DFT results

compound & symmetry & case & method & remark & result & observed \\
\hline
LiCuB3N3I2 & P2 & - & an independent-particle absorption spectrum (r2SCAN+rVV10, shifted to HSE06's gap) & - & calculated optical absorption edge minus bandgap 0.17 eV; refractive-index anisotropy at 589 nm 0.131; refractive index at 589 nm 2.00 & - \\
Rb$_4$Hf$_4$Ge$_3$O$_{16}$ & P1 & gap: HSE06, wavelength: 420, thickness: 500 & an independent-particle absorption spectrum (r2SCAN, shifted to HSE06's gap) & - & calculated optical absorption edge minus bandgap 0.13 eV; refractive index at 420 nm 1.67; refractive-index anisotropy at 420 nm 0.006 & - \\
BiCrMoO$_6$ & Pna2$_1$ & gap: own, wavelength: 589, thickness: 500 & r2SCAN+U & - & calculated optical absorption edge minus bandgap 0.19 eV; calculated Kane parameter E$_p$ for the transition across the lowest direct bandgap 0.04 eV; refractive index at 589 nm 3.62; refractive-index anisotropy at 589 nm 0.431 & - \\
AgUS$_3$ & R3c & - & an independent-particle absorption spectrum (r2SCAN, shifted to HSE06's gap) & - & calculated optical absorption edge minus bandgap 0.02 eV; refractive-index anisotropy at 589 nm 0.191; refractive index at 589 nm 2.83 & - \\
K$_4$Pr$_2$Se$_2$S$_5$ & P2 & gap: HSE06, wavelength: 589, thickness: 500 & an independent-particle absorption spectrum (r2SCAN, shifted to HSE06's gap) & 4f levels left out & calculated optical absorption edge minus bandgap 0.24 eV; refractive index at 589 nm 2.41; refractive-index anisotropy at 589 nm 0.734 & - \\
ε-gallium monoselenide & - & - & an independent-particle absorption spectrum (r2SCAN, shifted to HSE06's gap) & - & calculated optical absorption edge minus bandgap 0.33 eV; refractive-index anisotropy at 589 nm 0.049; refractive index at 589 nm 2.94 & size of the birefringence = 0.34 (hexagonal, P-6m2, approximate), refractive index = 2.993 (at 630 nm, in the basal plane, quoted from Abdullaev 1975) \\
NaGaAs4 & Pnma & gap: G0W0, wavelength: 589, thickness: 30 & an independent-particle absorption spectrum (r2SCAN+rVV10, shifted to G0W0's gap) & - & calculated optical absorption edge minus bandgap 0.12 eV; refractive index at 589 nm 3.61; refractive-index anisotropy at 589 nm 0.368 & - \\
W$_7$Te$_6$S$_8$ & P$\bar{6}$ & - & an independent-particle absorption spectrum (r2SCAN, shifted to HSE06's gap) & - & calculated optical absorption edge minus bandgap 0.02 eV; refractive-index anisotropy at 589 nm 1.027; refractive index at 589 nm 4.25 & - \\
KUS3 & I4/mcm & - & an independent-particle absorption spectrum (r2SCAN, shifted to HSE06's gap) & - & calculated optical absorption edge minus bandgap 0.06 eV; refractive-index anisotropy at 589 nm 0.858; refractive index at 589 nm 3.64 & - \\
Zn3Ge2Te5 & R3m & - & an independent-particle absorption spectrum (r2SCAN, shifted to HSE06's gap) & - & calculated optical absorption edge minus bandgap 0.06 eV; refractive-index anisotropy at 589 nm 0.394; refractive index at 589 nm 4.92 & - \\
Li2TaNbO6 & R3 & - & an independent-particle absorption spectrum (r2SCAN, shifted to HSE06's gap) & - & calculated optical absorption edge minus bandgap 0.07 eV; refractive-index anisotropy at 589 nm 0.059; refractive index at 589 nm 2.17 & - \\
Tl$_4$CdNb$_2$O$_8$ & C2/m & - & an independent-particle absorption spectrum (r2SCAN, shifted to HSE06's gap) & - & calculated optical absorption edge minus bandgap 0.41 eV; refractive-index anisotropy at 589 nm 0.032; refractive index at 589 nm 2.19 & - \\